DFT results

HfTiSnS6 (R-3), R-3 order with 0% unlike pairs / rev-vdW-DF2 / heat of formation -1.17 eV atom⁻¹
MgTl2CdF6 (P4/mmm) / r2SCAN (remark: doubtful) / direction-averaged hole mass mh (harmonic mean) 0.902 m0
Ba2 Hg1 Mo1 O6 (Fm-3m, No. 225) / sX-LDA / reflectance R at λ = 589 nm 15.92 % / real refractive index (589 nm) 2.328 / extinction coefficient k at 589 nm 0.000 / real refractive index (193 nm) 0.907 / extinction coefficient k at 193 nm 1.192
As1 Pd5 (C2/m, No. 12) / r2SCAN / heat of formation -0.28 eV atom⁻¹
chalcopyrite CdSiAs₂, -1.5% biaxial strain in the (100) plane / r2SCAN / direction-averaged hole mass mh (harmonic mean) 0.167 m0 / strain energy Es 3.662 meV per atom / average in-plane stress (tensile positive) -1.568 GPa
K2Ti4O9 (C2/m), at 4 GPa / HSE06 / calculated direct gap Eg,dir 5.023 eV / direction-averaged hole mass mh (harmonic mean) 4.742 m0 [experimental value: K2Ti4O9 (C2/m) at ambient pressure: band gap = 3.54 eV (optical absorption edge)]
CaCu2O3 (Pmmn), +1.5% uniaxial strain along [100] / PET-OMAD-S (machine-learned potential) / strain energy Es 1.156 meV per atom / uniaxial stress (+ tensile, − compressive) 2.124 GPa
Ti2SiGeO8 (Pmma) / SevenNet-0 (machine-learned potential) (remark: without LO-TO splitting) / maximum zone-center phonon frequency (no LO-TO splitting) 830 1/cm